Simulation summary

1. MgHg3S3Se in R3m, at the lattice parameters of CdHg3S3Se: DFT-HSE06 calculated min. direct gap 0.464 eV
2. AgZn2Al in Pmmn: PET-OMAD-S (machine-learned potential) (remark: without LO-TO splitting) maximum zone-center phonon frequency (no LO-TO splitting) 262 1/cm
3. Ba3SrAg4Se6 in Cm, -1.5% biaxial strain in the (100) plane: PET-OMat-S (machine-learned potential) (remark: without LO-TO splitting) maximum zone-center phonon frequency (no LO-TO splitting) 169 1/cm
4. NiPtBi2 in P-3m1: DFT-PBEsol cell volume per atom 20.8 Å³/atom
5. ZrTi2Se6 in R-3, +1.5% biaxial strain parallel to (0001): r²SCAN+rVV10 (remark: doubtful: the gap is so narrow that the bands may be crossed or inverted) calculated Eg 0.06 eV
6. ScAlN2 in R-3m, external pressure of 4 GPa: LAK cell volume per atom 9.8 Å³/atom
7. CaMgTe2 in Cmcm: DFT-PBEsol cell volume per atom 31.2 Å³/atom
8. HgMoN2 in P63mc: DFT-r2SCAN formation energy from the elements 0.04 eV per atom
9. Ga3GeCN3 in Pm, external pressure of 1.5 GPa: HSE12 calculated Eg 3.70 eV
10. Ca6InGaO2 in Fm-3m, external pressure of 4 GPa: N12 (remark: without LO-TO splitting) maximum zone-center phonon frequency (no LO-TO splitting) 359 1/cm
11. GaAl2N3 in P-3m1, shear strain of +3.6% between the [0001] and [1-100] directions: DFT (LDA) calculated min. direct gap 3.757 eV; vs measured: GaAl2N3 (alloy, P63mc): band gap 4.87 eV (film, optical transmittance and reflectance)
12. Sc2AsSe in Pmmn: DFT (LDA) electronic density of states near the Fermi level (within about 0.2 eV) 0.349 states/eV per atom
13. InGa3As4 in Pmm2, +1% biaxial strain parallel to (010): DFT-HSE06 length of lattice vector a 4.128 Å, unit cell dimension b 8.152 Å, c 5.847 Å, D_calc 5.263 g/cm^3, avg. NN distance rNN 2.489 Å, minimum distance from As to its nearest neighbors 2.461 Å
14. MoRu2Ni in P-6m2, external pressure of 6 GPa: vdW-DF-cx calculated Eg 0.00 eV
15. BaCa2PSb in P4mm: r²SCAN-L cell volume per atom 37.7 Å³/atom
16. Fe3Ni3SbAs2 in P-62m: PBEsol+DMFT (remark: not the ground state) long-time d-shell moment in the paramagnet (maximum over sites) 2.082 Bohr magnetons, largest unscreened (instantaneous) d-shell local moment 2.479 Bohr magnetons
17. BSiGeP in Cc: MS-PBEl energy of mixing ΔE_mix (reference states: BSi2P and BGe2P, both in space group I-42d) -0.743 meV/atom
18. Fr2K2OBr2 in I4/mmm, at the lattice parameters of Fr2K2OI2: DFT-PBEsol (remark: doubtful) ⟨ε∞⟩ 2.985, orientationally averaged refractive index in the long-wavelength limit 1.728
19. MAX-phase Ta2GaC, ε_[1-100] = +2.4%, uniaxial: DFT-PBEsol cell volume per atom 14.1 Å³/atom
20. Ti2Nb2Ru in I4/mmm: DFT (LDA) electronic density of states near the Fermi level (within about 0.2 eV) 1.038 states/eV per atom
21. CaRhNiGe2 in I-4m2: DFT-HSE06 formation energy from the elements -0.70 eV per atom
22. Ba2Ir2CuRhB4 in C222: DFT-PBEsol formation energy from the elements -0.33 eV per atom
23. Mn2CuGe in P4/mmm: N12 total magnetic moment per atom 1.22 Bohr magnetons per atom
24. WNbZrSnS8 in P-1: SevenNet-l3i5 (machine-learned potential) compression modulus 36 GPa